{"formula": "Mg2Al2Te4Se", "sg": "P-3m1", "case": "+0.5% uniaxial strain along [1-100]", "xc": "PBEsol+D3(BJ)", "calculated direct gap E_g,dir [eV]": 0.867}
{"formula": "GaAl2P3", "sg": "Immm, orthorhombic", "xc": "PET-OMAD-S (machine-learned potential)", "softest optical mode frequency at q = 0 (negative if unstable) [cm⁻¹]": 93.57}
{"formula": "Cd3Hg2S4Te", "sg": "Imm2, orthorhombic", "case": "pressure: 4 GPa", "xc": "hybrid DFT (HSE06)", "calculated band gap E_g [eV]": 0.86}
{"formula": "Sc3In3Ga2N8", "sg": "P2/m", "case": "+1.2% biaxial strain in the (010) plane", "xc": "DD-r2SCANH", "calculated direct gap E_g,dir [eV]": 2.573}
{"formula": "HfIrRhNi", "sg": "Pmmm, orthorhombic", "xc": "hybrid DFT (HSE06)", "calculated band gap E_g [eV]": 0.00}
{"formula": "RbNaCdSnCl6", "sg": "R3, rhombohedral", "xc": "HSE06+BSE", "E_b (lowest direct exciton) [eV]": 0.684, "E_opt (first bright exciton) [eV]": 3.037, "RI at 589 nm (incl. excitons)": 2.181}
{"formula": "MgZn2CdS3Se", "sg": "Cm", "xc": "PET-OMAD-S (machine-learned potential)", "E_f [eV per atom]": -0.87}
{"formula": "MgO2", "sg": "Cmcm", "xc": "hybrid DFT (HSE06)", "remark": "without LO-TO splitting", "highest Γ-point phonon frequency [cm⁻¹]": 964}
{"formula": "GaSnO2", "sg": "R-3m", "xc": "DFT (r2SCAN)", "electron-phonon resistivity at 300 K [micro-ohm cm]": 7.8}
{"formula": "Ruddlesden-Popper Sr2TiO4", "case": "+3% shear, axes [100] and [001]", "xc": "DFT (r2SCAN)", "energy relative to the unstrained structure [meV per atom]": 2.780, "τ [GPa]": 2.182}
{"formula": "β-CuCNS", "sg": "P63mc, hexagonal", "lab value": "band gap 3.6 eV", "xc": "M08-HX", "calculated band gap E_g [eV]": 5.71}
{"formula": "Co3AlGa2", "sg": "P-3m1, trigonal", "xc": "DFT (LDA)", "remark": "doubtful: it includes the strain energy of another functional's geometry", "ΔE_mix vs. Pm-3m CoAl and Pm-3m CoGa [meV per atom]": -3.341}
{"formula": "SrPtGe3", "sg": "Fmm2, orthorhombic", "lab value": "SrPtGe3 (BaNiSn3 type, I4mm): band gap 0 eV (a metal, no gap)", "xc": "hybrid DFT (HSE06)", "calculated band gap E_g [eV]": 0.00}
{"formula": "ScSe", "sg": "P63mc", "xc": "rSCAN", "N(E) within ~0.2 eV of E_F [states/eV per atom]": 1.668, "average electron speed at the Fermi level [10⁵ m/s]": 1.437, "relative energy E_rel (reference: P63/mmc structure) [meV per atom]": 448.1}
{"formula": "AuRhF4", "sg": "Cmmm", "xc": "rVV10", "softest optical mode frequency at q = 0 (negative if unstable) [cm⁻¹]": -75.27}
{"formula": "HfNbN2", "sg": "P63/mmc, hexagonal", "xc": "DFT-PBEsol", "Hill shear modulus [GPa]": 142.9, "modulus of elasticity (Hill average) [GPa]": 370.7, "C11 [GPa]": 495.4, "C12 [GPa]": 189.6, "C13 [GPa]": 212.6, "C33 [GPa]": 526.2}
{"formula": "ordered Sc2In0.5Al0.5", "sg": "P-6m2, hexagonal", "xc": "HSE12", "atomic volume [A^3/atom]": 22.2}
{"formula": "LiTiTe2", "sg": "P-3m1, trigonal", "case": "in the LiScTe2 lattice", "xc": "DFT (r2SCAN)", "remark": "without LO-TO splitting", "highest Γ-point phonon frequency [cm⁻¹]": 259}
{"formula": "CdHe2TiF6", "sg": "Fm-3m", "xc": "DFT-PBEsol", "E_f [eV per atom]": -2.36}
{"formula": "GaPOSe2S", "sg": "P1, triclinic", "xc": "DFT (LDA)", "E_f [eV per atom]": -0.79}
{"formula": "Si4GeC3", "sg": "P-43m", "case": "-1.6% biaxial strain in the (001) plane", "xc": "rMS-RPBEl", "calculated band gap E_g [eV]": 0.00}
{"formula": "In2GaAlSb3As", "sg": "P1", "case": "+2% biaxial strain in the (001) plane, other dimensions held", "xc": "DFT-PBEsol", "energy relative to the unstrained structure [meV per atom]": 7.582, "mean in-plane stress (negative in compression) [GPa]": 1.980}
{"formula": "cubic CsCdCl3", "sg": "Pm-3m, cubic", "case": "(001) in-plane biaxial strain of +3%", "xc": "BLYP", "remark": "without LO-TO splitting", "highest Γ-point phonon frequency [cm⁻¹]": 211}
{"formula": "SrLaPd6Au4", "sg": "Immm", "xc": "MACE-MPA-0 (machine-learned potential)", "atomic volume [A^3/atom]": 20.1}